Calculated properties

Within r²SCAN, T-La2CuO4 (space group I4/mmm) (-1% uniaxial deformation along [001]) is found to have an atomic volume of 13.4 Å³/atom. In experiments on unstrained La2CuO4 (Cmce), the volume is 13.58 Å³/atom (diffraction). Ge2SeTe (space group P3m1) (+0.75% uniaxial strain along [11-20]) was studied in PBEsol, where its atomic volume equals 23.9 Å³/atom. Within PBE, ZrOHCl (space group Pmm2) is found to have an atomic volume of 14.3 Å³/atom. AgGaSn2O6 (space group R3) was studied in PBEsol, where its atomic volume equals 11.8 Å³/atom. Ti4Si3Ge (space group P2/m) was studied in PBE, where its atomic volume equals 15.1 Å³/atom. Within PBEsol, In5P3As2 (space group R3m) is found to have an atomic volume of 26.4 Å³/atom. Within MACE-MPA-0 (machine-learned potential), GeSiO4 (space group P321) is found to have an atomic volume of 17.4 Å³/atom. Within LDA, CdSnAs2 (space group R3m) is found to have an atomic volume of 27.4 Å³/atom. In3AlN4 (space group Pc) was studied in r²SCAN, where its atomic volume equals 14.1 Å³/atom. Within r²SCAN, PbHfO2S (space group P4/mmm) (pressurized to 12 GPa) is found to have an atomic volume of 16.1 Å³/atom. Within PET-OMat-S+D3(BJ) (machine-learned potential), CaCu2O2 (space group I41/amd) (-1% biaxial strain in the (001) plane) is found to have an atomic volume of 12.6 Å³/atom. Within PBE, Ba2ScVN4 (space group P4mm) (-2.4% biaxial strain in the (100) plane) is found to have an atomic volume of 16.2 Å³/atom. Nd2NiO4 (space group I4/mmm) was studied in PBEsol, where its atomic volume equals 12.4 Å³/atom. Experiment gives it a volume of 12.96 Å³/atom (diffraction). ScGaAl2N4 (space group P4mm) was studied in PET-OMat-S (machine-learned potential), where its atomic volume equals 9.7 Å³/atom. Within AM05, TiNiSi2 (space group Pmn21) is found to have an atomic volume of 12.6 Å³/atom. Within MACE-MPA-0+D3(BJ) (machine-learned potential), Mo2S3Se (space group R3m) (-3% (0001) biaxial strain) is found to have an atomic volume of 17.5 Å³/atom.